| Compound | Symmetry | Case | lab value | Method | Remark | Result |
|---|---|---|---|---|---|---|
| Ti2S3Se | P3m1 | on the lattice of Sn2S3Se | - | rev-vdW-DF2 | - | avg. NN distance rNN 2.517 Å; average Ti-site bond length (6 nearest neighbors) 2.531 Å |
| SbVSe4 | P-6m2 | - | - | r²SCAN+rVV10 | - | E_form -0.34 eV per atom |
| ScSn2 | Fd-3m | - | - | PBEsol | without LO-TO splitting | top zone-centre optical mode 215 1/cm |
| Y₂Mn₂S₇ | Fd3̄m | spins alternating (001) planes | - | PBEsol | - | density ρ 4.022 g/cc; avg. NN distance rNN 2.388 Å |
| Sn₂OF₂ | C2/m | - | volume = 18.87 Å³/atom (diffraction) | LDA | - | mean atomic volume 17.2 Å3/atom |
| WSi2 | P6/mmm | - | - | LDA | doubtful | DOS within ~0.2 eV of EF 0.418 states/eV per atom |
| GeSi3 | R3m | at 1 GPa | - | LDA | - | calculated band gap 0.45 eV |
| CdHg4S5 | Imm2 | - | - | SevenNet-l3i5 (machine-learned potential) | without LO-TO splitting | top zone-centre optical mode 266 1/cm |
| molybdenum ditelluride (MoTe₂) | - | isolated sheet, +4.5% uniaxial strain in its plane, at right angles to a shortest lattice vector | - | HSE06@PBE | - | VBM depth below vacuum 4.99 eV |
| WSSe | P-3m1 | +2% uniaxial strain along [11-20] | WSSe (P3m1): optical gap = 1.9 eV (film, 1 layer, 0 K, photoluminescence) | GW (G₀W₀@PBE) | doubtful | calculated band gap 1.17 eV |
| Zr₂Si₃C₅ | P3m1 | - | - | PET-OMat-S (machine-learned potential) | - | mean atomic volume 12.8 Å3/atom |
| cesium sodium lanthanum chloride (Cs₂NaLaCl₆) | P4/mmm | - | - | PBEsol | doubtful | harmonic mean of the directional hole effective masses 4.733 m_0 |
| B₂NP | P3m1 | - | - | PBEsol | doubtful: the gap is so narrow that the bands may be crossed or inverted | calculated band gap 0.10 eV |
| YScGaN3 | P3m1 | +1.5% biaxial strain in the (0001) plane | - | PBE | - | a-axis lattice constant 3.317 Å; unit-cell edge length c 7.721 Å; density ρ 5.544 g/cc; avg. NN distance rNN 2.283 Å; shortest Sc–neighbor distance in the first coordination shell 2.262 Å; distance from scandium to the furthest atom in its first coordination sphere 2.328 Å |
| B3 zinc oxide | - | - | - | PBE | - | energy relative to wurtzite 7.01 meV/atom |
| ScInO3 | R-3 | - | - | PBEsol | - | mean atomic volume 13.1 Å3/atom |
| FeNi | R3̄m | - | FeNi (P4/mmm): volume = 11.49 Å³/atom (diffraction) | PBEsol | - | mean atomic volume 10.8 Å3/atom |
| VSnSe₄ | P3̄m1 | - | - | LDA | doubtful: it includes the strain energy of another functional's geometry | E_form -0.42 eV per atom |
| Na₂SnPbI₆ | P4/mmm | - | - | PBEsol | - | density ρ 4.024 g/cc; avg. NN distance rNN 3.319 Å; a-axis lattice constant 8.700 Å; unit-cell edge length c 6.179 Å; average Na-site bond length (12 nearest neighbors) 4.356 Å |
| Cd₂CoReO₆ | P2₁/c | - | - | r²SCAN | - | maximum spin magnetic moment on a single atom 2.660 μB |
| CsO₃Cl | R3m | -0.75% biaxial strain in the (11-20) plane | unstrained CsO3Cl (R3m): volume = 19.67 Å³/atom (298 K, diffraction) | PET-OMat-S (machine-learned potential) | - | mean atomic volume 21.2 Å3/atom |
| WMoO₆ | Imma | +3% biaxial strain in the (001) plane, other dimensions held | - | PBEsol | - | elastic strain energy 36.84 meV/atom; average of the two in-plane principal stresses (tension taken as positive) 13.80 GPa |
| Tb₃Al | Pm3̄m | +2% uniaxial strain along [111] | - | PBE | - | a-axis lattice constant 4.764 Å; density ρ 7.740 g/cc; avg. NN distance rNN 3.343 Å; shortest Al–neighbor distance in the first coordination shell 3.343 Å; distance from aluminum to the furthest atom in its first coordination sphere 3.394 Å; mean lateral strain ε_lat -0.227 % |
| W₄SeS₇ | Cm | -0.8% biaxial strain in the (100) plane | - | PBE+D3(BJ) | - | mean atomic volume 17.5 Å3/atom |
| TaSi₃C₂Ge₂ | Pm | +0.8% uniaxial strain along [100] | - | PET-OMat-S (machine-learned potential) | - | elastic strain energy 0.651 meV/atom; σ (uniaxial, tension positive) 1.739 GPa |
| 2H-gallium phosphide | - | -1.5% biaxial strain in the (0001) plane | unstrained GaP (F-43m): hole mass = 0.67 m_e (300 K) | PBE | - | harmonic mean of the directional hole effective masses 0.254 m_0; elastic strain energy 5.652 meV/atom; average of the two in-plane principal stresses (tension taken as positive) -2.972 GPa |
| AlPS₂Te₂ | C2 | - | - | PBE+D3(BJ) | - | E_form -0.27 eV per atom |
| Na₃V₆N₁₁ | P4bm | -2% uniaxial strain along [100] | - | PBEsol | - | electron band mass 1.53 m_0 |
| Cu2InGaO4 | P2/m | -3% uniaxial strain along [100] | - | LDA | - | distance from indium to the furthest atom in its first coordination sphere 2.132 Å; mean lateral strain ε_lat 0.827 % |
| Mg2Bi | P6/mmm | - | - | PBEsol | - | mean atomic volume 26.0 Å3/atom |
| Nb₂WMoS₈ | Pmm2 | +2% biaxial strain in the (010) plane | - | rev-vdW-DF2 | - | DOS within ~0.4 eV of EF 0.403 states/eV per atom; elastic strain energy 11.38 meV/atom; average of the two in-plane principal stresses (tension taken as positive) 4.892 GPa |
| rock salt lithium chloride | - | - | optical gap = 8.6 eV (lowest absorption peak) | WC | - | calculated band gap 6.34 eV |